First-principles data

B20 ruthenium monosilicide by HSE06@PBE → calculated smallest direct gap 0.460 eV [observed: band gap 0.26 eV (electrical transport)]
2H-carborundum (P63mc) by r2SCAN → calculated smallest direct gap 4.486 eV [observed: SiC (3C, F-43m): smallest direct gap 6.0 eV (298 K)]
hexagonal GeSiC2 (P-6m2) by GW (G0W0 from PBE) → calculated smallest direct gap 2.219 eV
BaCaZr2O6 (P4/mmm), on the lattice of BaSrZr2O6 by PBE0@PBE → calculated smallest direct gap 5.898 eV
trigonal HfSSe (P3m1), +0.75% uniaxial strain along [1-100] by PBE+D3(BJ) → calculated smallest direct gap 1.518 eV
cubic aluminium nitride (AlN) (Fm-3m), +2% biaxial strain in the (111) plane, other dimensions held by GW (G0W0 from PBE) → calculated smallest direct gap 6.340 eV [observed: AlN (F-43m): smallest direct gap 5.93 eV (film, spectroscopic ellipsometry)]
tetragonal LuSiGeNbO8 (I-4m2), at 8 GPa by HSE06+D3(BJ)-ATM → calculated smallest direct gap 4.763 eV
orthorhombic germanium monotelluride (GeTe) (Pnma) by r2SCAN → calculated smallest direct gap 0.690 eV